Calculated properties

Within EAM (force field), tetragonal AgAl5Ti4 [#123] (+2.4% strain along the [001] axis, no transverse cell relaxation) is found to have a strain energy E_s of 1.884 meV atom⁻¹ and a uniaxial stress (+ tensile, − compressive) of 1.309 GPa.
Within GLLB-SC, β-CCuNS [#160] (-1.6% uniaxial strain parallel to [11-20]) (remark: doubtful) is found to have an electron effective mass m* of 1.72 m_0.
Experiment gives unstrained HfGe2 (Cmcm) a volume of 18.03 Å³/atom (diffraction). Within r²SCAN, HfGe2 [Cmcm] (-3% uniaxial strain along [100]) is found to have a cell volume per atom of 17 Å3/atom.
Nb7Si [I4/mmm] was studied in SOGGA11 (remark: doubtful: it includes the strain energy of another functional's geometry), where its ΔE_f equals -0.1 eV atom⁻¹.
tetragonal Si2V [#139] was studied in r2SCAN+SOC, where its near-Fermi-level density of states (DOS, window half-width ≈ 0.2 eV) equals 0.378 states/eV per atom and its relative energy E_rel (reference: P6422 structure) equals 74.13 meV atom⁻¹.
orthorhombic Ag9Au [#47] was studied in MGGAC, where its theoretical electronic band gap equals 0.0 eV.
Sr2TiPtO6 [I4/m] was studied in HSE, where its theoretical E_g^dir equals 2.626 eV.
In experiments on C28H14O6 (P21/c) at ambient pressure, the volume is 10.24 Å³/atom (diffraction). Within r2SCAN+D3(BJ), monoclinic C28H14O6 [#14] (at 2 gigapascals) is found to have a cell volume per atom of 9 Å3/atom.
tetragonal CHN was studied in HSE06+D3, where its cell volume per atom equals 14 Å3/atom.
Experiment gives Cu2MnS4Sn (I-42m) an ordered moment of 4.28 μB (for Mn, at 2 K, by neutron diffraction, on a single crystal). orthorhombic Cu2MnS4Sn [#42] was studied in HISS, where its hole effective mass m_h* harmonically averaged over directions equals 0.533 m_0 and its maximum local spin moment equals 4.519 μ_B.
rhombohedral Cu3Na2P2Rb [#166] was studied in PET-OMAD-S (machine-learned potential), where its lowest optical phonon frequency at Γ (imaginary shown as negative) equals 89.60 1/cm.
Within GGA-PBEsol, tetragonal Co2NiW [#123] (+2.4% strain along the [001] axis, no transverse cell relaxation) (remark: doubtful: the average over energy may be far from the value at the Fermi level itself, and can even change the other way) is found to have a near-Fermi-level density of states (DOS, window half-width ≈ 0.2 eV) of 0.560 states/eV per atom.
Pt3ZrTeSe7 [P3m1] (at 1 GPa) was studied in GFN1-xTB (tight binding) (remark: doubtful: it relaxed to a cell whose proportions differ from the given one's by over 8%), where its near-Fermi-level density of states (DOS, window half-width ≈ 0.4 eV) equals 0.692 states/eV per atom.
Within r²SCAN, rhombohedral C4NTi4W [#166] is found to have a cell volume per atom of 10 Å3/atom.
Within SG4, rhombohedral Nb4Se10W [#160] (biaxial ε_∥ = +3%, (0001) plane) is found to have a near-Fermi-level density of states (DOS, window half-width ≈ 0.4 eV) of 0.629 states/eV per atom.
Within rVV10, trigonal ReS3SeW [#156] is found to have a cell volume per atom of 19 Å3/atom.